| Crystal | Space group | Case | Method | Mean atomic volume [Å³/atom] | experiment |
|---|---|---|---|---|---|
| ordered InP0.75Sb0.25 | Cm | - | PET-OMat-S (machine-learned potential) | 28.8 | - |
| ordered InTe0.5S0.5 | R-3m | at 4 GPa | PET-OMAD-S (machine-learned potential) | 23.8 | - |
| LiF (lithium fluoride) | - | - | PBE | 8.4 | volume = 8.17 Å³/atom (diffraction) |
| B3AlIn2N6 | P31m | - | PET-OMat-S (machine-learned potential) | 9.9 | - |
| trigonal tellurium | P3_221 | +2.4% uniaxial strain along [0001] | rev-vdW-DF2 | 34.6 | unstrained Te (P3121): volume = 33.99 Å³/atom (diffraction) |
| ZnGeN2 (zinc germanium dinitride) | P3m1 | - | PBE | 12.1 | ZnGeN2 (Pna21): volume = 11.40 Å³/atom (diffraction) |
| BiGaS3 | R3c | - | PBEsol+D3 | 21.4 | - |
| TaW | Cmme | +0.5% biaxial strain in the (100) plane | PBEsol | 16.7 | - |
| MgSn2O3 | P4mm | - | LDA | 16.9 | - |
| KSrHfBiO6 | P42/mmc | - | SevenNet-0 (machine-learned potential) | 14.8 | - |
| MgNi3O4 | R-3m | at 3 GPa | PBEsol | 8.7 | - |
| C15 TaCo2 | Fd-3m | +3.6% uniaxial strain along [001] | CHGNet 0.3.0 (machine-learned potential) | 12.8 | unstrained TaCo2 (Fd-3m): volume = 12.59 Å³/atom (diffraction) |
| TiVMoN3 | P3m1 | at 1.5 GPa | PET-OMAD-S (machine-learned potential) | 9.1 | - |
| TiCoSi | P-62m | +1% biaxial strain in the (0001) plane | SevenNet-0 (machine-learned potential) | 13.1 | - |
| NiAs-type molybdenum mononitride | P6_3/mmc | +1% uniaxial strain along [1-100] | LDA | 9.7 | unstrained MoN (P63mc): volume = 10.01 Å³/atom (diffraction) |
| GeSi2 | P3m1 | -1% uniaxial strain along [0001] | GFN1-xTB (tight binding) | 22.6 | - |
| Mo6PtAl | Pm-3 | - | EAM (force field) | 16.2 | - |
| NbW3S8 | Pmm2 | -2.4% uniaxial strain along [001] | PBE+D3(BJ) | 17.3 | - |
| Rb2WCl6 | Fm-3m | at 1 GPa | MACE-MPA-0 (machine-learned potential) | 28.4 | Rb2WCl6 (Fm-3m) at ambient pressure: volume = 27.42 Å³/atom (293 K, diffraction) |
| Mg5ZnO6 | C2/m | - | PBE | 9.7 | - |
| hcp elemental magnesium | P6_3/mmc | +2.25% uniaxial strain along [11-20] | PBEsol | 22.5 | unstrained Mg (P63/mmc): volume = 23.24 Å³/atom (diffraction) |
| As2Se5 (diarsenic pentaselenide) | Fdd2 | - | PBEsol | 29.3 | - |
| Hf5N5O2 | C2/m | - | AM05 | 11.4 | - |
| Al4B2N3P3 | P3m1 | - | rev-vdW-DF2 | 12.4 | - |